First-principles data

C18H12N6O4Zn (C2) | r2SCAN+rVV10 | volume per atom: 10.2 Å³/atom [lab value: volume 10.78 Å³/atom (293 K, diffraction)]
HfSbAs (#129) | DFT-r2SCAN | volume per atom: 21.2 Å³/atom